DFT results

Compound, Symmetry, Case, Functional, Remark, Result, experiment
CsGdZnTe3, Cmcm, -, r2SCAN+D4, -, average volume per atom 36.6 Å3/atom, "volume = 35.98 Å³/atom (153 K, diffraction)"
γ-titanium aluminide, -, -, revTPSS, -, C33 180 GPa; C44 124 GPa; C66 43.7 GPa, -
rubidium chlorate, R3m, -, r2SCAN+D3, -, calculated bandgap 5.61 eV, -
Ca3Ga3TaSi2O14, P321, -, BLYP, "of the electrons alone, at long wavelengths", real part of the refractive index 1.85; birefringence magnitude 0.0750, -
Ca4LaO(BO3)3, Cm, -, rev-vdW-DF2, -, average volume per atom 12.9 Å3/atom, volume = 13.01 Å³/atom (diffraction)
SrIn2O4, Pnma, -, r²SCAN, -, ΔEf -2.24 eV/atom, -
CuNb3O8, P21/c, on the r2SCAN structure, DD-RSH-CAM with spin-orbit coupling, -, calculated bandgap 2.51 eV, "band gap = 1.27 eV (powder, optical absorption edge)"
cubic Laves phase ScAl2, -, -, rVV10, -, ΔEf -0.48 eV/atom, formation enthalpy = -141.6 kJ/mol (reaction calorimetry)
nickel oxide, Fm-3m, -, vdW-DF2, -, vL 6.51 km s⁻¹; transverse sound velocity vt 3.46 km s⁻¹; TD 534 K, "longitudinal speed of sound = 6.58 km/s (298 K), transverse speed of sound = 3.68 km/s (293 K), Debye temperature = 578 K (NaCl type, from elastic constants)"
europium hexaboride, Pm-3m, -, revPBE+D3, -, calculated bandgap 0.00 eV, -
alpha-manganese sulfide, Fm-3m, -, HSEsol, -, average volume per atom 17.1 Å3/atom, volume = 17.82 Å³/atom (diffraction)
Mn2O3, Pbca, -, AM05, -, average volume per atom 10.3 Å3/atom, volume = 10.44 Å³/atom (diffraction)
CsLu7Se11, Cmce, -, r²SCAN, -, calculated smallest valence-to-conduction band separation at the same k-point 2.00 eV, -
trirutile-type nickel tantalate, -, -, B3LYP, -, ΔEf -2.79 eV/atom, -
sodium beta-alumina, P63/mmc, -, SCAN, -, ΔEf -3.28 eV/atom, -
fluorite calcium fluoride, -, -, rVV10, -, ΔEf -4.13 eV/atom, "formation enthalpy = -1228 kJ/mol (fluorite, 298.15 K)"
ZnTe, F-43m, -, HSE06+D3, -, calculated bandgap 2.42 eV, band gap = 2.3 eV (bulk)
orthorhombic arsenic pentoxide, -, -, PBE+D3, -, lattice constant a 4.684 Å; lattice constant b 8.541 Å; cell parameter along the c axis 8.753 Å, "a = 4.626, b = 8.449, c = 8.646 Å (diffraction, on the paper's own axes)"
type-IX clathrate Ba6Ge25, -, -, r2SCAN+D4, -, average volume per atom 25.1 Å3/atom, -
CaZn2P2, P-3m1, -, HSE, -, average volume per atom 19.3 Å3/atom, volume = 19.31 Å³/atom (diffraction)
Pb2VO2(SeO3)2Cl, P21, -, vdW-DF3-opt2, -, ΔEf -1.48 eV/atom, -
B2 CoAl, Pm-3m, -, r2SCAN+D3, in its own antiferromagnetic order, net magnetic moment μ 0.00 μ_B/atom, -
potassium lead chloride, P21/c, -, HSE, it relaxed far from the starting structure, maximum phonon frequency at Γ with the non-analytical term correction 227 cm⁻¹, -
zinc blende mercury telluride, -, -, revPBE, without LO-TO splitting, ω_max(Γ) 89 cm⁻¹, "HgTe (zinc blende, F-43m): highest zone-centre phonon = 116 cm⁻¹ (film, 1.5 K, resonant Raman scattering)"
beta-lead fluoride, -, -, RPBE, -, average volume per atom 18.9 Å3/atom, volume = 18.02 Å³/atom (diffraction)
δ-AuSn, P63/mmc, -, optB88-vdW, -, average volume per atom 23.9 Å3/atom, volume = 22.35 Å³/atom (diffraction)
CsCl-type YAu, -, -, rVV10, -, average volume per atom 23.8 Å3/atom, volume = 22.54 Å³/atom (diffraction)
potassium metaborate, R-3c, -, HSE06+D3, -, calculated smallest valence-to-conduction band separation at the same k-point 6.10 eV, -
monoclinic perovskite bismuth manganite, C2/c, -, rev-vdW-DF2, -, ΔEf -1.56 eV/atom, -
Na2ZnGe2S6, Cc, -, r²SCAN, -, average volume per atom 23.4 Å3/atom, "volume = 22.68 Å³/atom (293 K, diffraction)"
mercury chromium sulfide, Fd-3m, -, GGA-PBEsol, "the same as without the splitting, since it is a metal in PBEsol", maximum phonon frequency at Γ with the non-analytical term correction 377 cm⁻¹, -
AsSeI, P21/c, -, RPBE, it relaxed far from the starting structure, calculated bandgap 2.13 eV, -